{"formula": "NaKTe", "sg": "P-62m", "xc": "PBEsol+D3", "remark": "doubtful: it includes the strain energy of another functional's geometry", "formation enthalpy [eV per atom]": -0.84}
{"formula": "CrB-type YGe", "sg": "Cmcm", "xc": "MS0", "D(E) averaged from about 0.2 eV below to about 0.2 eV above E_F [states/eV per atom]": 0.468, "average Fermi velocity [10⁵ m/s]": 4.890}
{"formula": "CaAlF6", "sg": "Fm-3m", "case": "-0.75% [111] uniaxial strain", "xc": "DFT (r2SCAN)", "lowest q = 0 optical phonon frequency ν_opt (minus sign if imaginary) [1/cm]": 35.06}
{"formula": "BaMg2Zn2", "sg": "Cmmm", "xc": "hybrid DFT (HSE06)", "calculated bandgap energy [eV]": 0.00}
{"formula": "BiO2", "sg": "C2/c", "case": "+2% uniaxial strain along [001]", "xc": "PET-MAD-S 1.6 (machine-learned potential)", "average volume per atom [Å^3/atom]": 14.4, "expt.": "unstrained BiO2 (C2/c): volume 13.98 Å³/atom (diffraction)"}
{"formula": "Na2AgCl3", "sg": "Immm", "xc": "DFT-PBEsol", "calculated bandgap energy [eV]": 2.33}
{"formula": "HfRh2Pt", "sg": "P4/mmm", "case": "fixed HfRh2Ni cell", "xc": "hybrid DFT (HSE06)", "lowest q = 0 optical phonon frequency ν_opt (minus sign if imaginary) [1/cm]": 148.0}
{"formula": "Hg2SeTe", "sg": "Pmc21", "case": "on the lattice of Cd2SeTe", "xc": "DFT (r2SCAN)", "calculated bandgap energy [eV]": 0.00}